At the DFT (r2SCAN) level, D022 NbPd3 (I4/mmm) (+1.6% biaxial strain in the (100) plane, other dimensions held) shows a DOS near EF (about ±0.2 eV) of 0.469 states/eV per atom, an average band velocity magnitude at EF of 4.644 10⁵ m/s, a total energy per atom referenced to zero strain of 10.68 meV/atom and a direction-averaged in-plane stress σip (positive for tension) of 6.836 GPa.
According to DFT (PBEsol), In₂AlAs₃ (P3m1) has an atomic volume of 26.3 Å³ per atom.
At the Stillinger-Weber (force field) level, Hg₄SSeTe₂ (P3m1) (+1.6% [0001] uniaxial strain) shows an atomic volume of 30.1 Å³ per atom.
According to DFT (PBEsol), Fe₅CoNi₂B₈ (Pm) (-1% [100] uniaxial strain) has a unit cell dimension a of 5.185 angstrom, a lattice parameter b of 3.004 angstrom, a lattice parameter c of 7.872 angstrom, a density of 7.341 g cm⁻³, a mean nearest-neighbour distance of 1.950 angstrom and a shortest bond length from Co to its first coordination sphere of 2.087 angstrom.
According to DFT (r2SCAN), CdMg₂ZnS₃Se (Cm) (biaxial ε∥ = -1.2%, (001) plane) has a calculated bandgap of 2.63 eV.
According to PET-MAD-S 1.6 (machine-learned potential), GeSi₇ (R3) ([11̄00], [0001] shear strain component = +1.12%) has a total energy per atom referenced to zero strain of 0.451 meV/atom and a τ of 0.695 GPa.
According to r2SCAN+rVV10, SnGeO2 (P4/nmm) (-3% biaxial strain in the (001) plane) has a total energy per atom referenced to zero strain of 22.07 meV/atom and a direction-averaged in-plane stress σip (positive for tension) of -7.870 GPa.
According to DFT (PBE), RhAl₃ (Pm3̄m) has a DOS near EF (about ±0.2 eV) of 0.319 states/eV per atom and an average band velocity magnitude at EF of 6.139 10⁵ m/s.
At the DFT (PBEsol) level, Li₄SnH₄ (I4/m) shows an atomic volume of 10.3 Å³ per atom.
At the DFT (PBEsol) level, ScBiO₃ (Cm) (remark: doubtful: it includes the strain energy of another functional's geometry) shows an E_form of -2.33 eV per atom.
At the GW (G₀W₀@PBE) level, cubic LaAlO₃ (biaxial ε∥ = -0.75%, (001) plane) shows a calculated Eg^dir of 4.866 eV. In experiments on unstrained LaAlO3 (R-3c), the band gap is 5.6 eV (single crystal, optical measurement).
At the DFT (PBEsol) level, orthorhombic InS (Pnnm) (-2.25% biaxial strain in the (001) plane) shows a longest In bond length in the first coordination shell of 2.736 angstrom and a lattice strain Δd/d0 of the (001) planes of 1.371 %.
According to SevenNet-0 (machine-learned potential), ZrNb₃O₈ (P2/m) has a G_Hill of 56.70 GPa, a modulus of elasticity (Hill average) of 155.6 GPa, a Poisson's ratio from the Hill-averaged bulk and shear moduli of 0.372, an aggregate compressional wave velocity VP of 7.142 km s⁻¹, a vt (polycrystal) of 3.220 km s⁻¹ and a Debye characteristic temperature from elastic data of 464.6 K.
At the DFT (PBE) level, SnSi₃Ge₄ (I4̄2m) shows an E_form of 0.06 eV per atom.
At the DFT (PBEsol) level, Ni₄N (Pm3̄m) (biaxial ε∥ = -1%, (110) plane) shows a net spin moment of 0.27 μ_B/atom.
According to DFT (PBE), GeSc₂Se₂Te₂ (I4̄m2) has an electron effective mass m* of 0.48 m₀.
According to rev-vdW-DF2, a 2D slab of NaSbSeTe (+2.4% uniaxial strain along the shortest lattice vector) has an ionization energy of 5.08 eV.
At the DFT-LDA level, Ti2VCu3 (P3m1) (at 8 GPa) shows an atomic volume of 12.1 Å³ per atom.
At the DFT (PBEsol) level, B1 ZrN shows an atomic volume of 11.8 Å³ per atom. In experiments on it, the volume is 11.99 Å³/atom (diffraction).
According to optB88-vdW, GaP (F-43m) (on the lattice of GaAs) has a G_Hill of 40.40 GPa, a modulus of elasticity (Hill average) of 88.74 GPa, a C11 of 79.62 GPa, a C12 of 15.42 GPa and a C44 of 47.12 GPa. Experiment gives GaP (zincblende, F-43m) a C44 of 70.47 GPa (single crystal, 300 K, n-type, 1-8e16 cm-3). Experiment gives unstrained GaP (F-43m) a shear modulus of 56.5 GPa, a Young's modulus of 140 GPa and a C11 of 140.5 GPa (298 K). Experiment gives unstrained GaP (cubic, F-43m) a C12 of 62 GPa.
According to PBE+D3(BJ), antifluorite Li₂S (Fm3̄m) has a directional harmonic mean hole mass ⟨1/mh*⟩⁻¹ of 0.704 m₀, a G_Hill of 36.94 GPa, a modulus of elasticity (Hill average) of 87.79 GPa, a C11 of 92.45 GPa and a C12 of 24.18 GPa.
According to MACE-MPA-0 (machine-learned potential), SnSi2O6 (C2) (-1% uniaxial strain along [100]) has an atomic volume of 14.8 Å³ per atom.
According to rigid-ion Morse (force field), SiGeO4 (Cmmm) (-2.25% biaxial strain in the (001) plane) has a total energy per atom referenced to zero strain of 14.55 meV/atom and a direction-averaged in-plane stress σip (positive for tension) of -12.23 GPa.
According to DFT (PBE), GaAl3O6 (Cm) (-1% uniaxial strain along [100]) has a calculated Eg^dir of 3.935 eV. Measurements on GaAl3O6 (alloy, R-3c) find a band gap of 7.88 eV (film, XPS energy-loss onset).